At the PET-OMat-S (machine-learned potential) level, Ti₄Al₃Ru (Im3̄m) (remark: without LO-TO splitting) shows a highest phonon wavenumber at q = 0 (without LO–TO splitting) of 365 1/cm.
In the lab, GaSb (F-43m) shows a highest zone-centre phonon of 226 cm⁻¹ (by Raman scattering, on a bulk sample). At the PET-OMAD-S+D3(BJ) (machine-learned potential) level, wurtzite gallium antimonide (P6₃mc) (remark: without LO-TO splitting) shows a highest phonon wavenumber at q = 0 (without LO–TO splitting) of 225 1/cm.
According to PET-MAD-S 1.6 (machine-learned potential), InBPAs (P4̄m2) (remark: without LO-TO splitting) has a highest phonon wavenumber at q = 0 (without LO–TO splitting) of 651 1/cm.
At the GGA-PBEsol level, LaCuOSe (lanthanum copper oxyselenide) (P4/nmm) (-2.4% biaxial strain in the (001) plane, other dimensions held) (remark: without LO-TO splitting) shows a highest phonon wavenumber at q = 0 (without LO–TO splitting) of 470 1/cm.
At the GGA-PBEsol level, NbCo₂Ru (P4/mmm) (remark: without LO-TO splitting) shows a highest phonon wavenumber at q = 0 (without LO–TO splitting) of 241 1/cm.
At the PET-MAD-S 1.6 (machine-learned potential) level, TiTaVSi₆ (P2) (remark: without LO-TO splitting) shows a highest phonon wavenumber at q = 0 (without LO–TO splitting) of 411 1/cm.
According to MACE-MPA-0 (machine-learned potential), Co₂PtNi (R3m) (remark: without LO-TO splitting) has a highest phonon wavenumber at q = 0 (without LO–TO splitting) of 246 1/cm.
At the MEAM (force field) level, L10 iron palladium (at 2.5 GPa) (remark: without LO-TO splitting) shows a highest phonon wavenumber at q = 0 (without LO–TO splitting) of 172 1/cm.
At the PET-MAD-S 1.6 (machine-learned potential) level, Tl₂SnGeCl₆ (P4/mmm) (remark: without LO-TO splitting) shows a highest phonon wavenumber at q = 0 (without LO–TO splitting) of 249 1/cm.
Experimentally, ZnIn2Te4 (I-4) at ambient pressure has a highest zone-centre phonon of 171 cm⁻¹ (far-infrared reflectivity). At the LDA level, defect chalcopyrite zinc indium telluride (at 6 GPa) (remark: without LO-TO splitting) shows a highest phonon wavenumber at q = 0 (without LO–TO splitting) of 225 1/cm.
At the MACE-MPA-0 (machine-learned potential) level, YScV₂O₆ (P3̄m1) (remark: without LO-TO splitting) shows a highest phonon wavenumber at q = 0 (without LO–TO splitting) of 582 1/cm.
When unstrained MoP (P-6m2) is measured, the highest zone-centre phonon is 409 cm⁻¹ (single crystal, Raman at room temperature). At the LDA level, WC-type molybdenum phosphide (-1.6% biaxial strain in the (0001) plane) (remark: without LO-TO splitting) shows a highest phonon wavenumber at q = 0 (without LO–TO splitting) of 433 1/cm.
At the GGA-PBEsol level, Mg₃ZnO₄ (Pm3̄m) (remark: without LO-TO splitting) shows a highest phonon wavenumber at q = 0 (without LO–TO splitting) of 517 1/cm.
According to SevenNet-0 (machine-learned potential), TiSiN₂O (Cc) (+1% uniaxial strain along [001], other dimensions held) (remark: without LO-TO splitting) has a highest phonon wavenumber at q = 0 (without LO–TO splitting) of 895 1/cm.
According to GGA-PBEsol, LiAgAuSn (F4̄3m) (remark: without LO-TO splitting) has a highest phonon wavenumber at q = 0 (without LO–TO splitting) of 290 1/cm.
According to PET-OMAD-S (machine-learned potential), Al₅AsSb₄ (R3m) (remark: without LO-TO splitting) has a highest phonon wavenumber at q = 0 (without LO–TO splitting) of 346 1/cm.
According to GGA-PBE, HfSnSi₂O₈ (I4̄m2) (+4.5% shear strain between [100] and [001]) (remark: without LO-TO splitting) has a highest phonon wavenumber at q = 0 (without LO–TO splitting) of 983 1/cm.
At the PET-OMAD-S (machine-learned potential) level, NaLiGe₂ (C2) (remark: without LO-TO splitting) shows a highest phonon wavenumber at q = 0 (without LO–TO splitting) of 410 1/cm.
According to LDA, PbMnO₃ (lead manganite) (P6₃/mmc) (remark: without LO-TO splitting) has a highest phonon wavenumber at q = 0 (without LO–TO splitting) of 693 1/cm.
According to MACE-MPA-0 (machine-learned potential), CoZnO2 (Cm) (remark: without LO-TO splitting) has a highest phonon wavenumber at q = 0 (without LO–TO splitting) of 484 1/cm.
At the EAM (force field) level, FeCoNi₂ (Fm3̄m) (remark: without LO-TO splitting) shows a highest phonon wavenumber at q = 0 (without LO–TO splitting) of 274 1/cm.
At the PET-OMAD-S+D3(BJ) (machine-learned potential) level, PbSnP2 (P3m1) (remark: without LO-TO splitting) shows a highest phonon wavenumber at q = 0 (without LO–TO splitting) of 371 1/cm.
According to Stillinger-Weber (force field), Zn7SSe6 (Imm2) (remark: without LO-TO splitting) has a highest phonon wavenumber at q = 0 (without LO–TO splitting) of 435 1/cm.
According to GFN1-xTB (tight binding), a nanosheet of NbSe₂ (niobium diselenide) (-2.4% biaxial strain in its plane) (remark: without LO-TO splitting) has a highest phonon wavenumber at q = 0 (without LO–TO splitting) of 281 1/cm.